Calculations on K (No. 229) with PET-OMat-S (machine-learned potential) yield a volume of 72.9 Å³ per atom. As measured, it has a volume of 72.23 Å³/atom (78 K, diffraction).

Calculations on KCr$_{3}$O$_{8}$ (No. 12) (-2% uniaxial strain along [001]) with CHGNet 0.3.0 (machine-learned potential) yield a volume of 15.7 Å³ per atom. As measured, unstrained KCr3O8 (C2/m) has a volume of 14.89 Å³/atom (diffraction).

With PET-OMAD-S (machine-learned potential), we obtain for Ti3Mo4 (C2/m) a volume of 15.4 Å³ per atom.

With DFT (PBEsol), we obtain for VGa3 (Pm-3n) (at 15 GPa) (remark: not the ground state; doubtful) a volume of 13.8 Å³ per atom.

With BLYP, we obtain for Pb$_{2}$ZrTiO$_{6}$ (No. 25) (remark: doubtful: it relaxed to a cell whose proportions differ from the given one's by over 8%) a volume of 15.5 Å³ per atom.

With PBE+D3(BJ), we obtain for MgInSe$_{2}$I (No. 10) a volume of 28.9 Å³ per atom.

Calculations on CoNi$_{4}$Si$_{10}$ (No. 87) (-2% biaxial strain in the (001) plane) with GFN1-xTB (tight binding) yield a volume of 14.9 Å³ per atom.

With DFT (PBEsol), we obtain for CoNi2Fe (I-4m2) a volume of 10.6 Å³ per atom.

With PBE+D3(BJ), we obtain for romarchite (SnO) a volume of 17.5 Å³ per atom. Experiment gives it a volume of 17.48 Å³/atom (diffraction).

Calculations on K2Be2AsSb (P-6m2) with DFT (LDA) yield a volume of 23.3 Å³ per atom.

With DFT (PBEsol), we obtain for Ba$_{2}$ZrNbO$_{6}$ (No. 123) a volume of 14.1 Å³ per atom.

Calculations on SnSi$_{3}$Ge$_{4}$ (No. 8) with DFT (PBE) yield a volume of 23.7 Å³ per atom.

Calculations on Pb$_{2}$SSe (No. 123) (+3% uniaxial strain along [001]) with BLYP yield a volume of 31.2 Å³ per atom.

Calculations on BaS$_{3}$ (No. 113) with PET-OMat-S (machine-learned potential) yield a volume of 25.8 Å³ per atom. As measured, BaS3 (P21212) has a volume of 24.16 Å³/atom (diffraction).

With DFT (PBEsol), we obtain for Cu$_{2}$Co$_{3}$Ni$_{3}$ (No. 99) a volume of 10.6 Å³ per atom.

Calculations on CsTlPb2F6 (R3) (-0.5% biaxial strain in the (0001) plane) with DFT (PBE) yield a volume of 22.5 Å³ per atom.